First-principles data

formula, space group, measured, theory, result
lithium strontium copper arsenide LiSr₂CuAs₂, "Pmmn, orthorhombic", -, r2SCAN+rVV10, calculated least direct gap 0.81 eV
La3Sb5O12, I-43m, -, HSE06, calculated least direct gap 4.31 eV; calculated band gap with spin-orbit coupling 4.30 eV
Ga₄As₃P, "P4̄3m, cubic", "Ga4As3P (alloy, F-43m): band gap = 1.72 eV (film, photoluminescence)", HSE06, calculated least direct gap 1.66 eV; calculated band gap with spin-orbit coupling 1.56 eV
Y4Cd3F18, I-43m, -, r2SCAN, calculated least direct gap 5.33 eV